Computed values

Q: What does DFT (r2SCAN) give for Zr₁₄C₁₀O₂N₃ (#164)?
A: The cell volume per atom is 12.7 Å³/atom.

As measured, Na3V(SO4)3 (R-3) has a volume of 12.47 Å³/atom (293 K, diffraction).
Q: What does DFT (r2SCAN) give for Na3V(SO4)3 (R-3)?
A: The cell volume per atom is 12.2 Å³/atom.

Q: What does hybrid DFT (HSE06) give for La₄C₉ (#161)?
A: The computed lowest direct bandgap is 1.05 eV.

Q: What does r²SCAN+U give for CsTiCl₃ (#12)?
A: The G-modulus is 7 GPa and the Young's modulus E is 18 GPa.

Task: estimate the r²SCAN+U result for PbV₂O₇ (#163).
Answer: cell volume per atom 17.6 Å³/atom

Task: estimate the DFT (r2SCAN) result for La₄Bi₂MgO₄ (#64).
Answer: mass density 7.52 g/cm3, E_hull (compound itself excluded from the hull) 39 meV/atom and cohesion energy 5.70 eV/atom

Q: What does r²SCAN+rVV10 give for Ga₂AlS₄ (#194)?
A: The computed VBM–CBM gap is 1.77 eV.

Q: What does DFT (r2SCAN) give for SrZr2CN2 (P-3m1)?
A: The cell volume per atom is 14.1 Å³/atom.